First-principles data

orthorhombic YMnO3 (Pnma) | r2SCAN+U | calculated least direct gap 0.53 eV; vs measured: YMnO3 (P63cm): optical gap = 1.35 eV (powder, absorption edge)
PbCeCl6 (P-31c) | HSE06 | calculated least direct gap 2.16 eV
palladous sulfate (C2/c) | HSE06 | calculated least direct gap 3.23 eV | density 3.78 g/cm³ | energy above competing phases -85 meV/atom
OsLiO$_{4}$ (C2/m) | HSE06 | calculated least direct gap 2.09 eV
zirconium(IV) oxide (Fd$\bar{3}$m) | PBE | calculated least direct gap 4.70 eV; vs measured: ZrO2 (monoclinic, P21/c): smallest direct gap = 5.3 eV (electron energy loss spectroscopy)
caesium tetraiodoaluminate (P6$_{3}$mc) | HSE06 | calculated least direct gap 4.32 eV
ordered Cs$_{0.5}$Na$_{0.5}$F (P4/nmm) | r2SCAN | calculated least direct gap 6.77 eV
NaSbSe$_{2}$ (C2/c) | HSE06 | calculated least direct gap 1.15 eV; vs measured: NaSbSe2 (Fm-3m): band gap = 1.3 eV (298 K, approximate)
TiZrSe$_{4}$S$_{2}$ (Pm) | HSE06 | calculated least direct gap 0.87 eV
Pb$_{3}$PF$_{11}$ (Amm2) | HSE06 | calculated least direct gap 6.38 eV
TlB3O6 (C2) | HSE06 | calculated least direct gap 3.61 eV
CuRbO (Cmcm) | HSE06 | calculated least direct gap 2.30 eV
LuHgAsTe (P3m1) | HSE06 | calculated least direct gap 0.82 eV